DFT results

[PBEsol] AlCuPt2 (No. 65): density of states within about 0.2 eV of the Fermi level = 0.295 states/eV per atom, mean Fermi velocity = 7.626 10⁵ m/s, shear modulus (Hill average) = 83.68 GPa, Young's modulus (Hill average) = 222.7 GPa, energy relative to the P4/mmm structure = 48.43 meV/atom, Poisson's ratio (Hill average) = 0.331
[r²SCAN+D3(BJ)] C4H20B4Cl2N2O6 (P-1), at 1 GPa: calculated smallest direct gap = 4.335 eV
[PBEsol] PtMnSi2 (No. 4), spins ferromagnetic: lattice constant a = 4.570 Å, lattice constant b = 4.578 Å, lattice constant c = 4.953 Å, density = 9.813 g/cm³, mean distance to the nearest neighbour = 2.337 Å, β of the conventional cell = 90.40 °
[PBEsol+DMFT] Ga2Fe3Re3 (No. 47), on the lattice of Mn3Fe3Ga2: calculated band gap = 0.00 eV
[PET-OMat-S (machine-learned potential)] Sn2Pd2Y (No. 129) (remark: without LO-TO splitting): top optical phonon = 220 cm⁻¹
[HSE06] Al4GaInSb4P2 (No. 8): volume = 27.0 Å³ per atom
[HSE06] Co3Si (No. 194), +3% uniaxial strain along [1-100], other dimensions held: density of states within about 0.2 eV of the Fermi level = 0.491 states/eV per atom, energy relative to the unstrained cell = 13.01 meV/atom, uniaxial stress, positive in tension = 13.35 GPa
[HSE06] CuIrC4 (No. 65): volume = 10.7 Å³ per atom
[LDA] C12H12Br4CuN2 (No. 2) (remark: doubtful: a missing or small moment may come from starting with too little spin, or none): density of states within about 0.4 eV of the Fermi level = 0.096 states/eV per atom
[HSE03] NiZrSi3 (No. 65): calculated band gap = 0.00 eV
[r2SCAN] Tl2GeClBr3 (No. 71): density = 5.422 g/cm³, mean distance to the nearest neighbour = 2.832 Å, lattice constant a = 5.152 Å, lattice constant b = 5.393 Å, lattice constant c = 16.68 Å, mean distance from the Tl site to its 9 nearest neighbours = 3.594 Å
[r2SCAN] Ga3InSb2As2 (No. 156), +2.4% uniaxial strain along [1-100]: volume = 27.7 Å³ per atom
[LDA+SOC] WS2 (No. 187): hole mass (harmonic mean over directions) = 0.924 m_e [expt.: WS2 (single-layer 2H, P63/mmc): hole mass 0.45 m_e (monolayer, doped, 85 K, ARPES)]
[PBEsol] GaRhRuMn (No. 160), at 12 GPa: lattice constant a = 4.138 Å, lattice constant c = 10.13 Å, density = 10.89 g/cm³, mean distance to the nearest neighbour = 2.525 Å, shortest distance from Ru to its first shell of neighbours = 2.518 Å, longest distance from Ru to its first shell of neighbours = 2.540 Å
[PBEsol] Co6Mn5Fe (C2/m) (remark: doubtful): density of states within about 0.4 eV of the Fermi level = 1.478 states/eV per atom, spin polarisation near the Fermi level = 6.02 %, largest spin moment on one atom = 1.555 μB
[r2SCAN] V5Ru4Co (P4/mmm), -2.25% biaxial strain in the (001) plane, other dimensions held: mean distance to the nearest neighbour = 2.528 Å, shortest distance from Co to its first shell of neighbours = 2.480 Å, longest distance from Co to its first shell of neighbours = 2.926 Å
[PBEsol] LuSbO4 (No. 141): volume = 14.1 Å³ per atom
[HSE06] InNa5F8 (No. 82): density = 3.826 g/cm³, mean distance to the nearest neighbour = 2.212 Å, lattice constant a = 6.937 Å, lattice constant c = 6.886 Å, shortest distance from In to another atom = 2.125 Å
[r²SCAN+rVV10] C6H3Cl3 (No. 15), at 2 GPa: volume = 12.6 Å³ per atom
[RS-DDH] SnCdGeO5 (No. 15): calculated smallest direct gap = 4.037 eV
[HSE06] B2PAs (No. 122): calculated band gap = 1.89 eV
[r²SCAN+rVV10] Mo, +2.4% uniaxial strain along [001]: calculated band gap = 0.00 eV [expt.: unstrained Mo (Im-3m): band gap 0 eV (a metal, no gap)]
[optB88-vdW] SnHg3SeTe3 (No. 160) (remark: doubtful: it includes the strain energy of another functional's geometry): energy of formation = -0.12 eV per atom
[rev-vdW-DF2] Pb2SeTe (No. 31): energy of formation = -0.46 eV per atom
[optB88-vdW] SrBaGe2Se4 (No. 10), on the lattice of BaSrSn2Se4: calculated band gap = 1.29 eV
[r²SCAN+D3(BJ)] V2W2S5Te3 (No. 156), on the lattice of W2Mo2S5Te3: net moment = 0.16 μB per atom
[r2SCAN] PtHfGe (No. 62), +0.5% biaxial strain in the (010) plane: calculated band gap = 0.00 eV
[PBEsol] Ni7Sb (No. 225): net moment = 0.23 μB per atom
[PET-OMAD-S (machine-learned potential)] Ge3SiC (Ima2): lowest optical phonon at the zone centre (negative if imaginary) = -567.9 cm⁻¹
[r2SCAN] Cd2MgTe3 (No. 8), Cm order: energy of formation = -0.73 eV per atom
[PBEsol] phi-In2Ag, +1% uniaxial strain along [110] (remark: doubtful: the k-mesh, or the interpolation on it, may be too coarse): energy relative to the unstrained cell = 0.010 meV/atom, uniaxial stress, positive in tension = 0.132 GPa
[r2SCAN] CsScTe2O8 (No. 164): mean electron mass = 0.59 electron masses